1. CdZnSe2 (P3m1), +1.5% uniaxial strain along [0001]: PBEsol average volume per atom 25 Å^3/atom
2. InGaAl4P6 (P3m1): PBE+D3(BJ) calculated band gap 1.2 eV
3. NbMoN2 (Pmma): r²SCAN DOS near E_F (about ±0.4 eV) 0.426 states/eV per atom
4. tetragonal BaTiO3, -1% uniaxial strain along [100]: r²SCAN c-axis length 4.107 Å, density 5.995 g/cm³, average nearest-neighbour interatomic distance 2.090 Å, minimum first-shell coordination distance d_min of Ti 1.841 Å, maximum first-shell bond length around titanium 2.001 Å, average Poisson strain 0.383 % [experiment: unstrained BaTiO3 (tetragonal perovskite, P4mm): a = 3.992, c = 4.036 Å (298 K); unstrained BaTiO3 (tetragonal, P4mm): density 6.02 g/cm³ (calculated from crystal structure)]
5. ordered MoS0.5Se1.5, free-standing 2D crystal: PBE+rVV10L (remark: doubtful) conduction band minimum below the vacuum level 3.8 eV
6. zinc-blende ZrC (F-43m): PBEsol average volume per atom 16 Å^3/atom [experiment: ZrC (Fm-3m): volume 12.98 Å³/atom (298 K, diffraction)]
7. GeSb2S4, free-standing 2D crystal, -1% biaxial strain in its plane: WC calculated band gap 0.2 eV
8. Hf2TiNbN4 (Pmn2_1): PBE lattice parameter a 3.062 Å, b lattice parameter 10.82 Å, c-axis length 5.294 Å, density 10.48 g/cm³, average nearest-neighbour interatomic distance 2.196 Å, minimum first-shell coordination distance d_min of Ti 2.178 Å
9. In3PAs2 (Pmm2): MACE-MPA-0 (machine-learned potential) average volume per atom 29 Å^3/atom
10. CrMn2Sn (Fm-3m): PBE (remark: doubtful) DOS near E_F (about ±0.2 eV) 1.228 states/eV per atom, average v_F 1.545 10⁵ m/s, max. atomic spin moment m_s 2.345 μB
11. Si7C (P-43m), +5.4% shear strain between [110] and [001]: Tersoff (force field) energy relative to the unstrained structure 12.04 meV per atom, τ_shear 4.203 GPa
12. ordered Ge0.125Si0.875 (R3m): PBEsol lattice parameter a 3.862 Å, c-axis length 37.83 Å, density 2.745 g/cm³, average nearest-neighbour interatomic distance 2.357 Å
13. Mg2CuO3 (Immm), +1.6% uniaxial strain along [010]: WC net magnetization 0.2 Bohr magnetons per atom
14. ferroelectric LiNbO3 (R3c): r²SCAN (remark: doubtful) m_e* 1.13 mₑ
15. Mg3Mn4O7 (Immm), -2.4% biaxial strain in the (100) plane: revTPSS average volume per atom 10 Å^3/atom
16. β-Ti3Au (Pm-3n), -2% biaxial strain in the (001) plane: r²SCAN average volume per atom 16 Å^3/atom [experiment: unstrained Ti3Au (Pm-3n): volume 16.54 Å³/atom (diffraction)]